GW (G0W0@r2SCAN) predicts that orthorhombic TaK3O4 [Pmn2_1] has a calculated band-gap energy of 6.29 eV. r2SCAN+rVV10 predicts that rhombohedral Ni5Sr2Si3 [R-3m] has a magnetic moment per atom of 0.00 μB/atom. Experimentally, CuP2 (P21/c) has a band gap of 1.55 eV (optical absorption edge at room temperature). r2SCAN predicts that CuP2 [Pa-3] has a calculated band-gap energy of 0.00 eV. r2SCAN gives tetragonal HgPd5Se [P4/mmm] a cell volume per atom of 16.6 Å³/atom. As measured, KRh2P2 (I4/mmm) has a volume of 19.59 Å³/atom (diffraction). r2SCAN gives KRh2P2 [I4/mmm] a cell volume per atom of 20.0 Å³/atom. r2SCAN predicts that LiSi2BO6 [P21] has a cell volume per atom of 11.3 Å³/atom. r2SCAN, of the electrons alone, at long wavelengths gives BaYIO6 [P312] a n of 1.773 and a double refraction of 0.122. Measurements on LiF (NaCl structure, Fm-3m) find a cohesive energy of 4.26 eV per atom. Measurements on LiF (cubic, Fm-3m) find a density of 2.635 g/cm³ (293 K). r2SCAN+rVV10 gives tetragonal LiF [P4_2/mnm] a crystal density of 2.12 g/cm³, an energy relative to competing phases of 57 meV per atom and a cohesive energy of 4.40 eV per atom.